Calculated properties

rVV10 predicts that delafossite AgAlO2 (R-3m) ((0001) in-plane biaxial strain of +0.8%) has a volume of 12 Å³ per atom. In the lab, unstrained AgAlO2 (P63/mmc) shows a volume of 11.09 Å³/atom (diffraction).

SevenNet-l3i5 (machine-learned potential) predicts that cubic ScAgCuCd (F-43m) has a volume of 18 Å³ per atom.

r2SCAN gives hexagonal LaPd2Al3 (P6/mmm) a volume of 19 Å³ per atom. When it is measured, the volume is 18.51 Å³/atom (diffraction).

PET-OMat-S (machine-learned potential) predicts that Hf3TiCN3 (P3m1) has a volume of 11 Å³ per atom.